Calculated properties

Within MPB, on r2SCAN with the gap of HSE06, LiSi2N3 (Cmc21) is found to have a minimum waveguide pitch (two guides, λ = 532 nm) of 994 nm. Within strained cells' stresses (r2SCAN), ordered Mg$_{0.5}$Hg$_{0.5}$Te (R3m, No. 160) is found to have a longitudinal modulus used as AMSET input of 57 GPa. ScSbS3 (P21/m) was studied in G0W0 from r2SCAN (with r2SCAN's spin-orbit coupling added), where its calculated E$_g$^dir (G0W0+SOC) equals 2.14 eV and its lowest direct bandgap relative to the fundamental bandgap (one-shot GW with spin-orbit interaction) equals 0.36 eV. Within r2SCAN, quasi-harmonic to first order, MAX-phase Ta$_2$GaC is found to have a mean linear thermal expansion coefficient at 300 K from r2SCAN of 6.8 10⁻⁶/K, a linear thermal expansivity α averaged from 300 K to 1000 K using the r2SCAN meta-GGA of 7.66 10⁻⁶/K, an average Grüneisen parameter at 300 K (r2SCAN) of 1.71 and a thermal pressure coefficient αK_T at 300 K calculated with r²SCAN of 4.22 MPa/K. Mg2ZrSn (Fm-3m) was studied in DFT-r2SCAN, where its median-to-maximum ratio of the plasma frequencies along the three principal axes equals 1, its flat-surface solar absorptance equals 32 %, its daylight transmittance at a film thickness of 10 nm equals 30 %, its Q$_{LSP}$ (−ε′/ε″) at 633 nm equals 0.92, its reflectance R at λ = 633 nm equals 71 % and its variation of reflectance R with polarisation at 633 nm equals 0 points. Cr5(PO4)4 (P-1) was studied in r2SCAN+U (remark: without scattering by spins), where its r2SCAN+U phonon thermal conductivity in the a direction at 300 K from Boltzmann transport theory equals 3.30 W/m-K, its b-axis κ$_L$ at 300 K from the phonon BTE with r2SCAN+U equals 3.69 W/m-K, its phonon thermal conductivity in the c direction at 300 K from the BTE with r2SCAN+U force constants equals 3.06 W/m-K, its largest eigenvalue of κ$_{lat}$ (r2SCAN+U, phonon BTE, T = 300 K) equals 4.08 W/m-K and its average lattice thermal conductivity of the isotopically pure crystal at 300 K (BTE, r2SCAN+U) equals 3.45 W/m-K. Within DFT-r2SCAN, W3Ni2N (P4132) is found to have a net transport spin polarization along the majority-spin direction of 0.00 %, a smallest unscreened plasma frequency for any polarisation direction of 1.58 eV, a maximum directional plasma frequency ω$_p$,max of 1.58 eV, a resistivity scaling figure of merit ρ$_0$ × λ of 37.9 10⁻¹⁶ Ω m², a (ρλ)_min (best transport axis) of 37.9 10⁻¹⁶ Ω m² and a resistivity scaling figure of merit ρ$_0$ × λ (worst axis) of 37.9 10⁻¹⁶ Ω m². The (10-10) surface of hexagonal BaAl2O4 (P63) was studied in r2SCAN+rVV10, where its surface energy σ equals 1.8 J/m^2. Within r2SCANh, Rb$_2$WO$_4$ (Pnma, No. 62) (remark: without LO-TO splitting) is found to have a maximum zone-center phonon frequency (no LO-TO splitting) of 962 1/cm. A (150) slab of SrAg$_4$Si$_2$ (Cmmm, No. 65) was studied in DFT-r2SCAN, where its surface energy σ equals 0.9 J/m^2. The (015) surface of MoPd2 (Immm) was studied in r2SCAN+rVV10, where its vacuum work function equals 4.9 eV. CuZr$_4$S$_8$ (P3m1, No. 156) was studied in r2SCAN, for the best-conducting or the mean polarisation, where its ħω_p of the lowest plasmon (most conductive polarisation or polarisation average) equals 0.87 eV. Within Meep, on r2SCAN, Ag3BO3 (R32) is found to have a photomask dense-line image contrast of 99.9 % and a mask ΔBF between two pitches of 12.5 nm. A (130) slab of Ca$_2$Pd$_2$Bi (Fdd2, No. 43) was studied in DFT-r2SCAN, where its vacuum work function equals 3.4 eV. A (112) slab of SmPtSi (I4$_1$md, No. 109) was studied in DFT-r2SCAN, where its surface energy σ equals 1.3 J/m^2. Within DFT-r2SCAN, Mg$_3$Ag$_3$Ga$_8$ (Pm$\bar{3}$m, No. 221) is found to have a formation energy per atom of 0.1 eV/atom. Pd$_7$InGa$_2$ (I4/mmm, No. 139) was studied in r2SCAN+rVV10, where its bulk modulus equals 159 GPa. Sc$_3$Mg$_8$ (R$\bar{3}$m, No. 166) was studied in r2SCAN+rVV10 (remark: the magnetic order is undecided), where its largest atom-resolved magnetic moment equals 0.15 Bohr magnetons, its J$_s$ equals 0.00 T, its absolute DOS spin polarization at E$_F$ equals 0.00 % and its min(E$_{non}$-FM) − E$_{FM}$ equals -3 meV per magnetic atom. Zn$_2$OSe (I$\bar{4}$2d, No. 122) was studied in DFT-HSE06, where its hole Fermi surface complexity factor (HSE06) equals 3.8, its minimum effective mass of holes over all directions at the HSE06 level equals 1.00 m_e, its HSE06-calculated hole mass m$_h$ along the highest-mass direction equals 5.07 m_e, its HSE06 minimum direct VB1–VB2 splitting near the VBM equals 0.30 eV, its assured hole Fermi surface complexity factor (HSE06) equals 3.8 and its assured HSE06 hole DOS effective mass equals 5.21 m_e. Mg2ScSbO6 (R3) was studied in DFT-r2SCAN, where its density equals 4.71 g cm⁻³, its energy above the lowest-energy combination of other phases equals -4 meV per atom and its atomization energy per atom equals 5.45 eV/atom. MnN (F$\bar{4}$3m, No. 216) was studied in DFT-r2SCAN, where its largest atom-resolved magnetic moment equals 2.84 Bohr magnetons, its J$_s$ equals 0.00 T, its absolute DOS spin polarization at E$_F$ equals 0.00 % and its min(E$_{non}$-FM) − E$_{FM}$ equals -151 meV per magnetic atom. Experiment gives MnN (theta-MnN, tetragonally distorted NaCl type, I4/mmm) an ordered moment of 3.3 μB (for Mn, 300 K, neutron powder diffraction). ordered Hg$_{0.25}$Cd$_{0.75}$Te (P$\bar{4}$3m, No. 215) was studied in r2SCAN+rVV10, where its bulk modulus equals 43 GPa. Sc$_3$SeS$_2$ (Immm, No. 71) was studied in DFT-r2SCAN, where its bulk modulus equals 99 GPa. Ca$_2$AgIn (Pmma, No. 51) was studied in Meep, on r2SCAN, where its photomask dense-line image contrast equals 95.4 % and its mask ΔBF between two pitches equals 14.1 nm. NbO(AsO$_4$) (P4/n, No. 85) was studied in DFT-HSE06, where its calculated minimum direct energy gap equals 4.97 eV and its calculated E$_g$^SOC equals 4.74 eV. Within DFT-r2SCAN, a (0001) slab of Sc$_3$GaS$_6$ (R3, No. 146) is found to have a surface energy σ of 0.1 J/m^2. TmPtAs (P6$_3$/mmc, No. 194) was studied in DFT-r2SCAN, where its formation energy per atom equals -1.4 eV/atom. Within r2SCANh, LiNb$_2$O$_5$ (P$\bar{1}$, No. 2) (remark: the magnetic order is undecided) is found to have a largest atom-resolved magnetic moment of 0.43 Bohr magnetons, a J$_s$ of 0.13 T and a min(E$_{non}$-FM) − E$_{FM}$ of 1 meV per magnetic atom. BaLaO (P4/nmm, No. 129) (compare: mixture) was studied in LDA against the same mixture relaxed again, where its LDA energy relative to the mixture of competing phases equals 98 meV per atom. TaNbW (Fmm2) was studied in DFT-r2SCAN, where its calculated electronic band gap equals 0.0 eV. A (111) slab of BaAu$_3$Cd$_2$ (Cmcm, No. 63) was studied in DFT-r2SCAN, where its vacuum work function equals 4.1 eV. BiGa$_2$Se$_4$ (P4/nnc, No. 126) was studied in HSE06+D3, where its volume per atom equals 25 A^3/atom.